tetragonal W$_5$Rh [P4/mmm, #123] by MS2 → N(E) within ~0.2 eV of E$_F$ 1.042 states/eV per atom
coronene (C$_{24}$H$_{12}$), at a pressure of 4 GPa by r2SCAN+rVV10 → calculated direct gap E$_g$,dir 2.430 eV [expt.: C24H12 (P21/c): optical gap 2.8 eV (film, 100 nm, electron energy-loss spectroscopy)]
rhombohedral Ga$_2$Se$_2$S [R3m, #160] by HSE06 (remark: doubtful: the cells may differ in a second way, such as a distortion that only some of them made, so their differences needn't come from the stated change) → calculated direct gap E$_g$,dir 1.958 eV, hole effective mass (harmonic mean over directions) 0.685 m0
trigonal CdMg$_5$S$_5$Se [P3m1, #156] by PBEsol → Debye temperature (elastic) 288.1 K
orthorhombic TaNbV$_2$Cr$_2$ [Imm2, #44] by PBEsol → ΔH$_f$ -0.13 eV per atom
tetragonal FePd$_3$ [P4/mmm, #123] by PET-OMat-S (machine-learned potential) → average volume per atom 14.7 A^3/atom
hexagonal lutetium polonide [P6$_3$/mmc, #194] by HSE06 (remark: doubtful) → mean carrier speed at the Fermi energy 5.020 10⁵ m/s
tetragonal ZrNiAgSi$_2$ [I$\bar{4}$m2, #119] by r2SCAN+rVV10 → average volume per atom 15.1 A^3/atom
trigonal TlNiAlF$_6$ [P312, #149], biaxially strained by +3.6% in the (0001) plane by r2SCAN → magnetic moment 0.22 μ_B/atom
ilmenite-type zinc metagermanate, [1$\bar{1}$00]–[0001] shear strain: +4.5% by r2SCAN → CBM effective mass 0.25 m0
tetragonal ordered W$_{1.5}$Mo$_{1.5}$Ni [P4mm, #99], [001]–[110] shear strain: +1.5% by LDA → N(E) within ~0.2 eV of E$_F$ 0.819 states/eV per atom
TiCr2AlC2 [P63/mmc], at 10 GPa by OFR2 → N(E) within ~0.4 eV of E$_F$ 0.545 states/eV per atom, spin polarization near the Fermi level 30.16 %, highest spin magnetic moment among all atomic sites 1.019 Bohr magnetons
trigonal VPt$_2$SSe$_5$ [P3m1, #156], AFM stacking of FM (10$\bar{1}$0) layers by HSE06 → calculated E$_{gap}$ 0.00 eV
orthorhombic HfZr$_2$N [Cmc2$_1$, #36], biaxially strained by -1.5% in the (010) plane by v2-sregTM → N(E) within ~0.2 eV of E$_F$ 0.669 states/eV per atom
monoclinic HfPd$_3$Si$_4$ [Pm, #6] by PBEsol → density 7.979 g/cc, average nearest-neighbour interatomic distance 2.454 Å, unit-cell parameter a 5.361 Å, lattice constant b 3.558 Å, cell parameter along the c axis 6.893 Å, lattice angle β of the conventional cell 105.0 degrees
tetragonal Cr$_5$B$_3$ [I4/mcm, #140] by HSE06 → calculated E$_{gap}$ 0.00 eV [expt.: band gap 0 eV (metallic, no gap)]
orthorhombic CrPd$_2$Cu [Fmmm, #69] by PBEsol (remark: doubtful: it relaxed to a cell whose proportions differ from the given one's by over 8%) → average volume per atom 13.5 A^3/atom
Ba6ZrO8 [Fm-3m], +6.75% shear strain between [110] and [001] by r2SCAN → calculated E$_{gap}$ 2.97 eV
triclinic C$_{16}$H$_{12}$N$_2$O$_8$PtS$_4$ [P$\bar{1}$, #2], at a pressure of 6 GPa by r2SCAN+D3(BJ) (remark: without LO-TO splitting) → ω$_{max}$(Γ) 3283 cm-1
zircon lutetium vanadate, ε_[110] = +0.5%, uniaxial by PBEsol (remark: doubtful) → hole effective mass (harmonic mean over directions) 6.768 m0
rhombohedral CaNiSi$_2$ [R$\bar{3}$m, #166] by PBEsol → Debye temperature (elastic) 479.9 K
DyRuNi [Imma], -2.4% biaxial strain in the (100) plane by PBEsol → mean in-plane stress σ$_∥$ (positive = tensile) -3.961 GPa
orthorhombic Ni$_6$FeCo$_5$ [Immm, #71] by MACE-MPA-0 (machine-learned potential) → ΔH$_f$ 0.12 eV per atom
trigonal PtAg$_3$Au$_3$In$_5$ [P3m1, #156] by AM05 → N(E) within ~0.4 eV of E$_F$ 0.400 states/eV per atom
tetragonal AgInSb [I4mm, #107] by RPA@r2SCAN → ΔH$_f$ 0.12 eV per atom
monoclinic Ni$_2$AgCu$_5$ [C2/m, #12], biaxially strained by -2% in the (010) plane by PBEsol → average volume per atom 11.5 A^3/atom
tetragonal HfIrFeB$_2$ [I$\bar{4}$m2, #119] by HSE06 → ΔH$_f$ -0.39 eV per atom
tetragonal Ba$_5$Sb$_2$OSe [P4/mmm, #123] by HSE06 → average volume per atom 37.1 A^3/atom
Ni2SiO4 [Fd-3m], +3% biaxial strain in the (001) plane by r2SCAN+rVV10 → calculated E$_{gap}$ 2.15 eV
orthorhombic MnCo$_2$Al$_2$Ga$_2$ [F222, #22] by LDA (VWN) → magnetic moment 0.19 μ_B/atom
MgCdC2N4 [R-3m] by RPA@r2SCAN (remark: doubtful: it includes the strain energy of another functional's geometry) → ΔH$_f$ -0.26 eV per atom
Ge7Si4C3 [R3m] by PBEsol → N(E) within ~0.4 eV of E$_F$ 0.127 states/eV per atom